PET-OMat-S (machine-learned potential) predicts that GaZn2EuSi (I4mm) has an energy of formation of -0.42 eV per atom.
r2SCAN gives MgCa2O3 (Immm) (at a pressure of 1.5 GPa) a lowest optical phonon at the zone centre (negative if imaginary) of 46.50 cm⁻¹, a mean electronic relative permittivity of 3.441 and a long-wavelength refractive index (mean over directions) of 1.855.
PET-MAD-S 1.6+D3(BJ) (machine-learned potential) gives GeHfN2O (Cm) a volume of 17.3 Å³ per atom.
HSE06 predicts that ordered InP0.2Sb0.8 (I-4) has a volume of 32.9 Å³ per atom.
mBJ gives PtLaSb (F-43m) (remark: doubtful: the gap is so narrow that the bands may be inverted) a hole mass (harmonic mean over directions) of 0.073 m_e.
LDA predicts that B3 BeSe has a static permittivity of 7.6.
Experimentally, In2CuLiSe4 (alloy, I-42d) has a band gap of 1.5 eV. evGW@r2SCAN gives In2CuLiSe4 (I-42m) a theoretical band gap of 1.04 eV.
PBEsol gives CaAs2 (P21/m) an energy of formation of -0.75 eV per atom.
rVV10 gives CdTaTi2 (Fm-3m) a density of states within about 0.2 eV of the Fermi level of 1.261 states/eV per atom and a mean Fermi velocity of 2.503 10⁵ m/s.
rev-vdW-DF2 predicts that Tl2Ga2Se3Te (R3m) (remark: doubtful: it includes the strain energy of another functional's geometry) has an energy of formation of -0.26 eV per atom.
In the lab, unstrained Bi2Se2Te (R-3m) shows a volume of 29.43 Å³/atom (diffraction). PET-OMat-S+D3(BJ) (machine-learned potential) gives skippenite (Bi2Se2Te) (R-3m) (+0.75% biaxial strain in the (0001) plane) a volume of 30.3 Å³ per atom.
PBEsol gives K3HCl2 (P-3m1) an energy of formation of -1.39 eV per atom.
LDA predicts that GaYTe2 (Amm2) has a volume of 24.9 Å³ per atom.
PBEsol predicts that NiMo2FeTa2 (C2/m) has a longitudinal speed of sound in a polycrystal of 5.462 km/s, a transverse speed of sound in a polycrystal of 2.741 km/s and an elastic Debye temperature of 375.5 K.
PBEsol predicts that Sn2Ca4Se5S (C2) (remark: doubtful) has a mean electron mass of 0.15 electron masses.
rVV10 gives HfSSe (C2/m) (fixed PtSSe cell) a lowest optical phonon at the zone centre (negative if imaginary) of 49.65 cm⁻¹.
r2SCAN gives Li4HF3 (Pm-3m) (+2.25% shear strain between [110] and [001]) an energy relative to the unstrained cell of 0.792 meV/atom and a shear stress of 1.412 GPa.
r2SCAN+D3(BJ)-ATM predicts that RbHS (P21/m) (ε_biax = -1.5% in the (010) plane) has a lowest optical phonon at the zone centre (negative if imaginary) of 34.19 cm⁻¹, a mean electronic relative permittivity of 2.711 and a long-wavelength refractive index (mean over directions) of 1.646.
HSE06 predicts that Zr2Lu2O7 (Fd-3m) (fixed La2Zr2O7 cell) has a theoretical band gap of 4.16 eV.
r2SCAN gives CuAg2AsS4 (I-4) an energy of formation of -0.21 eV per atom.
SevenNet-0 (machine-learned potential) gives Mg3N2 (P63/mmc) (ε_biax = -0.75% in the (0001) plane) a lowest optical phonon at the zone centre (negative if imaginary) of 124.5 cm⁻¹.
PBEsol+SOC gives HfSiC2 (P3m1) a mean electron mass of 0.35 electron masses.
PBEsol gives VCuAgSO3 (P1) (remark: without LO-TO splitting) a top optical phonon of 811 cm⁻¹.
PET-OMat-S (machine-learned potential) predicts that KRbO (F-43m) has a longitudinal speed of sound in a polycrystal of 3.637 km/s, a transverse speed of sound in a polycrystal of 1.933 km/s and an elastic Debye temperature of 220.2 K.